DFT results

[MEAM (force field)] hexagonal PtMo (P-6m2), -2% biaxial strain in the (0001) plane (remark: without LO-TO splitting): highest-frequency Γ mode without LO–TO splitting = 321 cm^-1
[GGA-PBEsol] 4H-ZnS (P63mc), -2.25% biaxial strain in the (0001) plane (remark: without LO-TO splitting): highest-frequency Γ mode without LO–TO splitting = 349 cm^-1; vs observed: unstrained ZnS (F-43m): highest zone-centre phonon 278 cm⁻¹ (at 16 K, by Raman scattering)
[SevenNet-l3i5 (machine-learned potential)] monoclinic V2MnCrO7 (C2) (remark: without LO-TO splitting): highest-frequency Γ mode without LO–TO splitting = 741 cm^-1
[PET-MAD-S 1.6 (machine-learned potential)] B2 RuGa (Pm-3m) (remark: without LO-TO splitting): highest-frequency Γ mode without LO–TO splitting = 211 cm^-1
[GGA-PBE] B2NP (R3m) (remark: without LO-TO splitting): highest-frequency Γ mode without LO–TO splitting = 970 cm^-1
[DFT-LDA] periclase (MgO), +1.5% biaxial strain in the (111) plane (remark: without LO-TO splitting): highest-frequency Γ mode without LO–TO splitting = 386 cm^-1; vs observed: unstrained MgO (rocksalt, Fm-3m): highest zone-centre phonon 396.5 cm⁻¹ (single crystal, 295 K, infrared reflectance)
[SevenNet-l3i5 (machine-learned potential)] monoclinic NiRuSi2 (P21) (remark: without LO-TO splitting): highest-frequency Γ mode without LO–TO splitting = 395 cm^-1
[GGA-PBEsol] GeSiN2O (Cm), -1.5% biaxial strain in the (100) plane (remark: without LO-TO splitting): highest-frequency Γ mode without LO–TO splitting = 974 cm^-1